Simulation summary

r2SCAN+rVV10 predicts that ScAsS3 in Pnma (no spin) has a volume of 22.2 Å³/atom.
r2SCAN+rVV10 gives V3AlBi in R3m a volume of 18.4 Å³/atom.
r2SCAN meta-GGA predicts that K4BN2Cl in Pm (no spin) has a volume of 23.6 Å³/atom.
r2SCAN meta-GGA predicts that In4C3PH11F12 in Cm has a volume of 11.5 Å³/atom.
r2SCAN+rVV10 predicts that Sn3O2(TeO3) in Cmc21 has a volume of 18.8 Å³/atom.
r2SCAN meta-GGA gives Ta5Ge in Pnna a volume of 17.4 Å³/atom.
r2SCAN meta-GGA predicts that GaNbWO6 in P-421m has a volume of 10.9 Å³/atom.
r2SCAN meta-GGA predicts that Na3PbTi2(CN2)6 in R3 has a volume of 13.0 Å³/atom.
r2SCAN meta-GGA predicts that KTlHfTiTe4 in P2/m has a volume of 31.1 Å³/atom.
r2SCAN meta-GGA predicts that Ta2CuB2 in Pmmn has a volume of 11.4 Å³/atom.
r2SCAN+rVV10 gives LaBiRuO5 in P-1 a volume of 13.6 Å³/atom.
r2SCAN+rVV10 predicts that Bi2O3 in P-421c has a volume of 16.7 Å³/atom. Experiment gives it a volume of 16.91 Å³/atom (diffraction).